With LDA, we obtain for a sheet of ZrSSe [R3m] (3 layers) a calculated smallest direct gap of 0.762 eV.
Calculations on a (11-20) film of CdS (about 8 Å thick, with Te for the outermost S) with PBE yield a calculated band gap of 1.83 eV.
With PET-OMat-S (machine-learned potential), we obtain for a (001)-oriented surface of orthorhombic chromium monoboride (10.1 Å film) a surface energy of 3.88 J/m².
With EAM (force field), we obtain for CoPtCu5 [No. 8] (remark: without LO-TO splitting) a top optical phonon of 271 cm⁻¹.
Calculations on the (001) surface of Ag [Fm-3m] (6.1 Å film) with PBE (remark: doubtful: it includes the strain energy of another functional's geometry) yield a surface energy of 0.79 J/m². Experiment gives Ag (Fm-3m) a mean surface energy of 1.14 J/m².
With TPSS, we obtain for ordered Sn0.5Ge0.5O2 [No. 65] a calculated band gap of 1.15 eV.
With PBE, we obtain for a (0001)-oriented surface of tin dioxide [No. 154] (6.4 Å film) an ionization potential of 7.97 eV. In the lab, SnO2 (P42/mnm) shows an ionisation energy of 8.6 eV.
Calculations on VNbC2 [No. 12] with PBE yield a volume of 10.3 Å³ per atom.
With LDA, we obtain for a two-dimensional (2D) nanosheet of ordered SnS0.5Se0.5 [No. 38] (2 layers) (remark: doubtful) an ionization potential of 4.46 eV.
Calculations on a two-dimensional (2D) nanosheet of Mo3S5Se [No. 8] (1 layer) with LDA yield a cleavage energy of 0.35 J/m².
With LAK, we obtain for S-site Br (Br_{S}) (next to 3 Nb) in NbSnS4 [No. 164] (1 in 16) a density of states within about 0.4 eV of the Fermi level of 0.279 states/eV per atom.
Calculations on the (010) surface of Ru2PtNi [C2/m] (4.0 Å film) with r²SCAN+rVV10 yield a density of states within about 0.2 eV of the Fermi level of 2.015 states/eV per atom.
With PBEsol, we obtain for AuGe2 [No. 225] a volume of 19.9 Å³ per atom.
Calculations on GaAl3B2As6 [No. 8] with r²SCAN+rVV10 yield a mean electron mass of 0.24 electron masses.
Calculations on MgZn3Sn2Si2N8 [No. 5] with HSE06@PBE yield a calculated band gap of 2.67 eV.
With MACE-MPA-0 (machine-learned potential), we obtain for a (010)-oriented surface of In2GaAl2As5 [No. 8] (4.1 Å film) a surface energy of 0.48 J/m².
Calculations on rutile hafnium oxide with PBEsol yield a volume of 12.5 Å³ per atom. As measured, HfO2 (P21/c) has a volume of 11.53 Å³/atom (diffraction).
Calculations on GeTiO4 [No. 149] with r2SCAN (remark: doubtful) yield a hole mass (harmonic mean over directions) of 2.542 m_e.
With PBE, we obtain for a (001)-oriented surface of rock salt cadmium selenide (8.6 Å film) a work function of 5.12 eV.
With PBE+D3(BJ), we obtain for a (100)-oriented surface of CdSb2 [No. 33] (17.0 Å film) an ionization potential of 4.37 eV.
Calculations on zinc blende copper(I) chloride [No. 216] with PET-OMAD-S (machine-learned potential) yield a volume of 18.5 Å³ per atom. As measured, it has a volume of 19.90 Å³/atom (diffraction).
With AM05, we obtain for a (100)-oriented surface of TiVO4 [No. 65] (9.8 Å film) a work function of 5.82 eV.
Calculations on the (001) surface of rutile VO2 [P42/mnm] (5.6 Å film) with PBEsol yield a surface energy of 1.25 J/m².
With PBE, we obtain for a (010)-oriented surface of ordered NiSi0.5Ge0.5 [No. 26] (5.8 Å film) a work function of 4.33 eV.
Calculations on Sr2TaTiO6 [No. 225] with revPBE yield an energy of formation of -2.99 eV per atom.
With PBE, we obtain for Sn substituting for Ga in GaB2P3 [P21] (1 in 4) a lattice constant a of 3.389 Å, a lattice constant b of 5.639 Å, a lattice constant c of 9.345 Å, a mean distance from the doped site to its 4 nearest neighbours of 2.478 Å and a change in volume per atom of 2.160 %.
With PBE+U+D3(BJ), we obtain for a (100)-oriented surface of Mg3Zn2HgO6 [No. 5] (9.8 Å film) an ionization potential of 6.02 eV.
With GFN1-xTB (tight binding), we obtain for Ga substituting for Pt (next to 6 Se) in Pt3S2Se4 [P-3m1] (1 in 12) a density of states within about 0.4 eV of the Fermi level of 0.306 states/eV per atom.
With PBEsol, we obtain for the (11-20) surface of GaTaC2 [R3m] (6.9 Å film) a calculated smallest direct gap of 0.651 eV.
With PBE, we obtain for In2GaAlO6 [R3] a lattice constant a of 5.227 Å and a lattice constant c of 14.22 Å.
Calculations on a (010)-oriented surface of TaWMo [No. 38] (6.8 Å film) with r2SCAN yield a work function of 4.80 eV.
With r2SCAN, we obtain for Cr-site Sn (Sn_{Cr}) in calcite-type chromium borate (1 in 8) a net spin moment of the cell of 22 μB and a largest spin moment on one atom of 2.621 μB.